With DFT (PBEsol), we obtain for Mn3Fe9Co2Ni (Cm) (remark: doubtful) a mean atomic volume of 10.1 Å3/atom.
Calculations on Ag3Sb (P6_3/mmc) with r2SCAN+rVV10 yield a mean atomic volume of 19.1 Å3/atom. In experiments on Ag3Sb (Pmm2), the volume is 18.93 Å³/atom (diffraction).
Calculations on SrEu2Ag6Si6 (Fmmm) with MACE-MPA-0 (machine-learned potential) yield a mean atomic volume of 20.2 Å3/atom.
Calculations on Ba2O (P4/nmm) with DFT (PBEsol) yield a mean atomic volume of 39.4 Å3/atom.